Simulation summary

formula	symmetry	case	theory	remark	result	measured
MgBe7O8	#156	(11-21) surface	r²SCAN	may be polar	surface energy σ 1.1 J/m^2	-
NH4In4IBr4	#81	-	r²SCAN+rVV10	-	incompressibility 18 GPa	-
KIn3Se4	#97	-	r²SCAN+rVV10	-	calculated density 5.28 g/cm³; E_compound − E_competing phases 49 meV atom⁻¹; cohesive energy per atom 3.29 eV per atom	-
Y2Si2O7	P21/c	temperature: 300	Boltzmann equation in PET-MAD, on a structure that the potential relaxed and DFT didn't	-	ratio of coherences' conductivity κC to total lattice thermal conductivity at 300 K (Boltzmann equation, machine-learned force field) 6.13 %; relative contribution of four-phonon processes to the scattering of heat-carrying modes at 300 K, from the Boltzmann transport equation with a machine-learned potential 9.3 %; phonon mean-free-path at a normalised accumulated thermal conductivity of 0.5 at 300 K (Peierls–Boltzmann equation, ML interatomic potential) 32.9 nm; aa component of the lattice thermal conductivity tensor at 300 K (phonon Boltzmann equation, ML interatomic potential) 6.45 W m⁻¹ K⁻¹; κ_lat along the b axis at 300 K from the phonon Boltzmann equation with a machine-learned potential 5.51 W m⁻¹ K⁻¹; lattice contribution to the c-axis thermal conductivity at 300 K from Boltzmann transport theory with a machine learning potential (MLP) 5.91 W m⁻¹ K⁻¹	Y2Si2O7 (C2/m): thermal conductivity 6.5 W/(m K) (polycrystal, 295 K, TDTR on single grains)
Mo4BS8Br3	#174	-	r²SCAN+D3	-	atomic volume 22 Å³ per atom	-
Al2TeO6	#136	temperature: 300, grain: 20	Boltzmann equation in r²SCAN	-	orientation-averaged phonon thermal conductivity at 300 K from r²SCAN Boltzmann transport calculations 32.72 W m⁻¹ K⁻¹; minimum over directions of the lattice thermal conductivity κl at 300 K from r2SCAN Boltzmann transport 31.03 W m⁻¹ K⁻¹; r2SCAN Boltzmann-transport lattice thermal conductivity anisotropy (highest/lowest direction) at 300 K 1.16; r2SCAN Boltzmann-equation mean phonon linewidth relative to frequency at 300 K 0.61 %; coherence fraction κC/(κP + κC) at 300 K from r2SCAN BTE calculations 1.23 %; average lattice thermal conductivity at 300 K for a grain size of 20 nm (r2SCAN) 9 W m⁻¹ K⁻¹	-
D022-TiGa3	-	-	r²SCAN	-	calculated density 6.91 g/cm³; E_compound − E_competing phases -35 meV atom⁻¹; cohesive energy per atom 3.70 eV per atom; DOS at the Fermi level 0.33 per eV per atom	-
LiLaAl4Si4	#164	-	Meep, on r²SCAN	-	wire grid polarizer contrast ratio at 365 nm 48.0 dB; wire-grid polarizer transmittance at 365 nm 59 %	-
LaAcAs2	#166	temperature: 300	Boltzmann equation in PET-MAD, on a structure that the potential relaxed and DFT didn't	-	ratio of coherences' conductivity κC to total lattice thermal conductivity at 300 K (Boltzmann equation, machine-learned force field) 0.46 %; relative contribution of four-phonon processes to the scattering of heat-carrying modes at 300 K, from the Boltzmann transport equation with a machine-learned potential 11.5 %; phonon mean-free-path at a normalised accumulated thermal conductivity of 0.5 at 300 K (Peierls–Boltzmann equation, ML interatomic potential) 37.9 nm; aa component of the lattice thermal conductivity tensor at 300 K (phonon Boltzmann equation, ML interatomic potential) 8.81 W m⁻¹ K⁻¹; κ_lat along the b axis at 300 K from the phonon Boltzmann equation with a machine-learned potential 8.81 W m⁻¹ K⁻¹; lattice contribution to the c-axis thermal conductivity at 300 K from Boltzmann transport theory with a machine learning potential (MLP) 8.04 W m⁻¹ K⁻¹	-
2H-VS2	P63/mmc	-	r²SCAN+rVV10	-	lowest optical phonon frequency at Γ 31 cm-1; highest Γ-point phonon frequency without LO–TO splitting 447 cm-1	VS2 (P-3m1): highest zone-centre phonon 390 cm⁻¹ (powder, 5 K, far-infrared absorption in a CsI pellet)
Co2AlRh3S8	P4332	-	HSE	-	calculated band-gap energy 1.6 eV	-
CaRhIr	#63	-	r²SCAN	-	formation energy from the elements -0.5 eV per atom	-
ordered Hf0.5Ti1.5Sn3O10	#65	-	r²SCAN	-	calculated density 6.43 g/cm³; E_compound − E_competing phases 31 meV atom⁻¹; cohesive energy per atom 5.67 eV per atom	-
Tm6SeO12	R-3	-	HSE	-	calculated density 9.00 g/cm³; E_compound − E_competing phases 13 meV atom⁻¹	-
Hf3C2O	#164	-	r²SCAN	-	calculated density 12.87 g/cm³; E_compound − E_competing phases 70 meV atom⁻¹; cohesive energy per atom 7.84 eV per atom; DOS at the Fermi level 0.22 per eV per atom	-
In3AlO6	R-3	(21-34) surface	r²SCAN	-	valence band maximum below the vacuum level 5.6 eV	-
CuAlTeS	#9	-	Boltzmann equation in r²SCAN	-	coherence fraction κC/(κP + κC) at 300 K from r2SCAN BTE calculations 1.17 %; κph anisotropy (most conductive over least conductive direction) at T = 300 K in r2SCAN 1.3; smallest principal value of the lattice thermal conductivity tensor at 300 K calculated with the r²SCAN functional 6.08 W m⁻¹ K⁻¹; mean fractional phonon linewidth ⟨Γ/ω⟩ at T = 300 K from r²SCAN 2.2 %; orientation-averaged phonon thermal conductivity at 300 K from r²SCAN Boltzmann transport calculations 6.90 W m⁻¹ K⁻¹	-
zinc blende MgSe	-	-	r²SCAN+rVV10	-	lattice thermal conductivity along the a axis at 300 K from the Boltzmann transport equation with r2SCAN 25.40 W m⁻¹ K⁻¹; lattice contribution to the thermal conductivity along b at 300 K (Boltzmann transport, r2SCAN meta-GGA) 25.40 W m⁻¹ K⁻¹; c-axis lattice thermal conductivity at 300 K from the Boltzmann transport equation with r2SCAN 25.40 W m⁻¹ K⁻¹; κ-weighted median phonon MFP (r2SCAN, BTE, 300 K) 84.0 nm; average LTC at 300 K excluding isotope scattering, from r2SCAN Boltzmann transport calculations 27.94 W m⁻¹ K⁻¹; r2SCAN+rVV10 four-phonon scattering fraction for heat-carrying modes at 300 K 16 %	-
Ni3As	#82	-	GGA-PBEsol	-	net magnetization 0.0 μB per atom	-
Pd3SnO8	#31	-	r²SCAN	-	lattice thermal conductivity along the a axis at 300 K from the Boltzmann transport equation with r2SCAN 56.34 W m⁻¹ K⁻¹; lattice contribution to the thermal conductivity along b at 300 K (Boltzmann transport, r2SCAN meta-GGA) 21.74 W m⁻¹ K⁻¹; c-axis lattice thermal conductivity at 300 K from the Boltzmann transport equation with r2SCAN 29.42 W m⁻¹ K⁻¹; κ-weighted median phonon MFP (r2SCAN, BTE, 300 K) 72.8 nm; average LTC at 300 K excluding isotope scattering, from r2SCAN Boltzmann transport calculations 37.99 W m⁻¹ K⁻¹; relative weight of four-phonon processes in the scattering of heat-conducting phonons at 300 K (r2SCAN Boltzmann transport) 4.1 %	-
W3Si2	I4/mmm	-	r²SCAN	-	formation energy from the elements -0.2 eV per atom	-
K6(XeO6)(O2)	#2	-	r²SCAN	-	net magnetization 0.0 μB per atom	-
TbPd2PtB	#99	-	r²SCAN	-	electrical resistivity at 300 K 12 μΩ cm	-
Tl2PdSe2	#55	temperature: 300	r²SCAN	-	relative weight of four-phonon processes in the scattering of heat-conducting phonons at 300 K (r2SCAN Boltzmann transport) 25.4 %; κ-weighted median phonon MFP (r2SCAN, BTE, 300 K) 2.2 nm	-